Q: What does PBE give for Cs2NaNbSn5 [Cmcm]?
A: The calculated band gap is 0.00 eV.

Task: estimate the HSE06 result for Hg3BiBr3 [P31m, no. 157].
Answer: calculated band gap 1.48 eV

Q: What does r2SCAN give for Mn3W2B5 [Cmcm, no. 63]?
A: The calculated band gap is 0.00 eV.

Task: estimate the HSE06 result for NaPt2Se3 [P-3m1].
Answer: calculated band gap 1.32 eV

Task: estimate the HSE06 result for MgPoF6 [R-3, no. 148].
Answer: calculated band gap 6.72 eV

Task: estimate the r2SCAN result for USi [Imma].
Answer: calculated band gap 0.00 eV

Q: What does r2SCAN+U give for Co5F14 [P-1]?
A: The calculated band gap is 0.90 eV.

Task: estimate the DD-RSH-CAM with spin-orbit coupling result for Al3PSe3 [C2221, no. 20].
Answer: calculated band gap 2.70 eV

Q: What does r2SCAN+U give for CoAgF3 [Imma, no. 74]?
A: The calculated band gap is 1.96 eV.

Task: estimate the HSE06 result for TiZnN2 [I-42d, no. 122].
Answer: calculated band gap 2.74 eV

Task: estimate the HSE06 result for BeCrO3H [P-3m1].
Answer: calculated band gap 4.21 eV

Q: What does HSE06 give for AgAsF6 [R-3]?
A: The calculated band gap is 4.49 eV.

Task: estimate the an optimally tuned hybrid with spin-orbit coupling result for layered perovskite Nb2Sr2O7 [Cmc21, no. 36].
Answer: calculated band gap 4.75 eV
Experiment gives it a band gap of 3.9 eV (layered perovskite).

Task: estimate the r2SCANh result for SnBaLi2S4 [I-42m, no. 121].
Answer: calculated band gap 3.60 eV
In experiments on it, the band gap is 3.07 eV (powder).

Task: estimate the r2SCAN result for CuNiGa4S8 [P1].
Answer: calculated band gap 0.18 eV

Task: estimate the PBE result for UPa3Sb5 [P63/mcm, no. 193].
Answer: calculated band gap 0.00 eV